Calculated properties

## haydeeite (Cu₃Mg(OH)₆Cl₂)
PBEsol results
average volume per atom: 10.6 Å3/atom
lab value: volume 10.88 Å³/atom (293 K, diffraction)

## wurtzite cadmium(II) selenide
r²SCAN results
average volume per atom: 28.8 Å3/atom
lab value: volume 28.05 Å³/atom (diffraction)

## bismuth tetrathiophosphate (Ibca)
optB86b-vdW results
average volume per atom: 23.7 Å3/atom
lab value: volume 24.13 Å³/atom (diffraction)

## MgCu2-type CePt₂
PBE results
average volume per atom: 19.6 Å3/atom

## ThSi (Pnma)
PET-OMATPES (a learned potential that was trained on r2SCAN), at its own relaxed structure and not DFT's results
average volume per atom: 24.4 Å3/atom
lab value: volume 24.08 Å³/atom (diffraction)

## β-sodium ferrite
PBE0 results
average volume per atom: 13.6 Å3/atom
lab value: volume 13.60 Å³/atom (diffraction)

## orpiment (As2S3) (P21/c)
r2SCAN+D4 results
average volume per atom: 24.0 Å3/atom
lab value: volume 23.38 Å³/atom (diffraction)

## IrSn₂ (Fm3̄m)
PET-OMATPES (a learned potential that was trained on r2SCAN), at its own relaxed structure and not DFT's results
average volume per atom: 21.5 Å3/atom
lab value: volume 21.22 Å³/atom (diffraction)

## K2Mg(CO3)2 (R-3m)
revPBE results
average volume per atom: 13.5 Å3/atom

## Cr₅B₃ (I4/mcm)
PET-OMat (a learned potential that was trained on PBE), at its own relaxed structure and not DFT's results
average volume per atom: 9.2 Å3/atom
lab value: volume 9.18 Å³/atom (diffraction)

## defect chalcopyrite cadmium gallium sulfide (I4̄)
HSEsol results
average volume per atom: 22.2 Å3/atom
lab value: volume 22.37 Å³/atom (diffraction)

## hafnium tin carbide MAX phase
vdW-DF3-opt2 results
average volume per atom: 17.2 Å3/atom